Compound; Space group; System; Theory; Remark; Theoretical electronic band gap [eV]; observed
trigonal Cr2N; #162; -; HSEsol; -; 0.00; band gap 0 eV (metallic, no gap)
marcasite-type OsP2; -; -; r²SCAN; -; 0.89; band gap 1.2 eV (C18)
rhombohedral LiBaB9O15; #167; geometry optimized with r2SCAN; r2SCAN with spin-orbit coupling; -; 6.23; -
triclinic AgBiP2S6; #2; after r2SCAN+rVV10 structural relaxation; mTASK; -; 1.98; band gap 1.7 eV (powder, 295 K, diffuse reflectance)
kagome-staircase Ni3V2O8; -; -; r2SCANh; -; 3.42; band gap 2.29 eV (Kagome staircase, single crystal, 300 K, optical absorption)
triclinic CuWO4; -; structure optimized with r2SCAN+U; G0W0 from r2SCAN+U; -; 3.58; band gap 2.3 eV (triclinic, wolframite-related, 300 K, optical absorption)
seligmannite (PbCuAsS3); -; -; PBE+D3; -; 0.78; band gap 1.33 eV (295 K)
orthorhombic BaDy2CuO5; #62; -; r2SCANh; 4f levels left out; 3.00; -